Calculated properties

According to r2SCAN, Mn3Mg2O8 (P6_3mc) (remark: doubtful: the cells may differ in a second way, such as a distortion that only some of them made, so their differences needn't come from the stated change) has a volume of 10.1 A^3/atom.

At the PET-OMAD-S (machine-learned potential) level, Al2CuAgTe4 (I-4) (+3% (100) biaxial strain, out-of-plane dimension fixed) shows an elastic strain energy of 16.41 meV/atom and a mean in-plane stress (negative in compression) of 2.884 GPa.

At the HSE06 level, VInO4 (Cmcm) (shear strain of +0.75% between the [010] and [001] directions) shows a lowest optical phonon frequency at Γ (imaginary shown as negative) of 109.6 cm-1.

At the PBEsol level, Zn4CdMgS6 (Pmm2) shows a shear sound speed (polycrystalline) of 2.614 km/s and an elastic Debye temperature θD of 318.5 K.

At the HSE06 level, Mg2LaZn2 (I4/mmm) (-3% biaxial strain in the (110) plane, other dimensions held) (remark: without LO-TO splitting) shows a highest-frequency Γ mode without LO–TO splitting of 291 cm-1.

According to r2SCAN, TiSc2Mg (P4/mmm) has a calculated band gap of 0.00 eV.

According to PBEsol, CrLaO4 (I4_1/a) has an average DOS within approximately ±0.4 eV of the Fermi level of 0.395 states/eV per atom, a degree of spin polarisation around EF of 95.99 %, a G_VRH of 43.26 GPa, a VRH-averaged elastic modulus E of 117.3 GPa, a highest zone-center phonon frequency of the computed cell of 821.3 cm-1 and a highest spin moment of any atom of 0.775 μB.

According to SevenNet-0 (machine-learned potential), BiMn2BaAs (I4mm) (remark: not the ground state; without LO-TO splitting) has a highest-frequency Γ mode without LO–TO splitting of 265 cm-1.

In the lab, unstrained Se (chain-structured selenium, P3121) shows a highest zone-centre phonon of 236 cm⁻¹ (powder, Raman spectroscopy). At the r²SCAN+D3(BJ) level, trigonal Se (+1.5% [1-100] uniaxial strain) (remark: doubtful: it relaxed to a cell whose proportions differ from the given one's by over 8%; without LO-TO splitting) shows a highest-frequency Γ mode without LO–TO splitting of 236 cm-1.

At the HSE06 level, Ga4PAs2Sb (I-4) (-3% uniaxial strain along [110], other dimensions held) shows a calculated band gap of 1.12 eV.

At the PBEsol level, Cu2SrP4 (I4/mmm) (remark: without LO-TO splitting) shows a highest-frequency Γ mode without LO–TO splitting of 498 cm-1.

At the r2SCAN level, SnSr2O4 (Cmce) (P = 2.5 GPa) shows a lowest optical phonon frequency at Γ (imaginary shown as negative) of 31.83 cm-1.

According to r2SCAN, V2WC3 (Amm2) has a heat of formation of -0.19 eV/atom.

According to r2SCAN, CaLa2Zn (P4/mmm) (-0.8% biaxial strain in the (100) plane) has a c of 9.021 Å, a D_calc of 4.725 g/cm³, an average distance from each atom to its closest neighbor of 3.356 Å, a min. Zn–1NN distance of 3.196 Å, a maximum first-shell Zn–neighbour separation r_max of 3.196 Å and an out-of-plane strain ε⊥ for the (100) orientation of 0.656 %.

At the HSE12s level, NiIrW2 (Pmm2) shows a calculated band gap of 0.00 eV.

According to r2SCAN, Zn3Ca2Si (R-3m) (remark: without LO-TO splitting) has a highest-frequency Γ mode without LO–TO splitting of 231 cm-1.